Simulation summary

Compound	Symmetry	experiment	Method	Volume [Å³ per atom]
TlCrS2	R-3m	TlCrS2 (R3m): volume 19.80 Å³/atom (diffraction)	r2SCAN+rVV10	20.4
RbLiO	Pnma	volume 17.11 Å³/atom (diffraction)	HSE06	17.9
cubic KTeO3	Fm-3m	-	r2SCAN+rVV10	13.4
orthorhombic Sc3Mn4Fe14In4Sn14	Cmmm	-	r2SCAN	17.4